formula & space group & case & experiment & functional & remark & result \\
\hline
Ge2N2O & Cc & (010) surface, 10.8 Å film & - & HSE06@PBE & - & EA 4.3 eV \\
YTaO$_4$ & P2$_1$ & - & YTaO4 (M' monoclinic, P2/c): formation enthalpy = -2067 kJ/mol (powder, 298 K, oxide melt solution calorimetry with literature oxide enthalpies) & RPBE & doubtful: it includes the strain energy of another functional's geometry & E$_{form}$ -3.1 eV per atom \\
Mn$_2$FeCo$_5$ & C2/m & - & - & DFT-PBEsol & - & net magnetic moment μ 2.0 μB per atom \\
GeS & R3m & - & GeS (Pnma): volume = 20.54 Å³/atom (diffraction) & rev-vdW-DF2 & - & volume per atom 20 Å³/atom \\
SnSb$_2$Te$_4$ & R-3m & free-standing 2D crystal, 1-layer-thick film & - & rev-vdW-DF2 & - & conduction-band effective mass 0.10 m_0 \\
C49 ZrSi$_2$ & - & Sn on the Si site (Sn$_{\mathrm{Si}}$) (next to 4 Si and 4 Zr), +1.2% biaxial strain in the (001) plane, 1/20 doping & - & DFT-PBE & - & density of states within about 0.4 eV of the Fermi energy 0.262 states/eV per atom \\
GeSb$_2$S$_2$Te$_2$ & R3m & free-standing 2D crystal, 1-layer-thick film & - & hybrid DFT (HSE06) & - & calculated VBM–CBM gap 0.3 eV \\
2H beta-GaSe & - & free-standing 2D crystal, N = 4 layers & bulk GaSe (P63/mmc): smallest direct gap = 1.97 eV (powder, diffuse reflectance) & PBEsol+D3(BJ)+SOC & - & calculated E$_g$ (direct) 1.084 eV \\
InAl$_3$N$_4$ & P3m1 & neutral In vacancy defect (Vac$_{\mathrm{In}}$) (site 2 of 2), supercell of 48 atoms & - & DFT-PBEsol & doubtful: the moment doesn't fit the electron count, so bands are partly filled on this k-mesh & total spin magnetic moment of the cell 2.823 μB; maximum site-projected spin moment 0.548 μB \\
LaGaTe3 & P3m1 & neutral La vacancy, 35-atom cell & - & PBEsol0 & - & total spin magnetic moment of the cell 1 μB; maximum site-projected spin moment 0.283 μB \\
HfTiS$_4$(010) surface & Pc & d$_{slab}$ = 6.0 Å & - & DFT-PBEsol & doubtful: it includes the strain energy of another functional's geometry & surface energy 0.5 J/m2 \\
TaAsO$_5$ & C2/c & - & - & DFT-PBEsol & doubtful & hole conductivity effective mass (directional harmonic mean) 2.989 m_0 \\
VCr2SeSTe4 & - & neutral V-on-Cr antisite (6-fold site) in a sheet, 27-atom cell, from the pure elements & - & DFT-PBEsol & not the ground state; doubtful & formation energy E$_f$ -0.9 eV \\
MnZnS$_2$ & P4/mmm & - & - & DFT (r2SCAN) & - & net magnetic moment μ 1.2 μB per atom \\
Al$_5$As$_4$Sb & I-4m2 & neutral Sb self-interstitial (Sb$_{\mathrm{i}}$), relative to the pure elements, supercell of 30 atoms & - & DFT-PBE & doubtful: it includes the strain energy of another functional's geometry & formation energy E$_f$ 4.4 eV \\
MgZnO2 & R-3m & (10-10) surface, 5.3 Å film & - & HSE06@PBE & - & VBM depth below vacuum 6.2 eV \\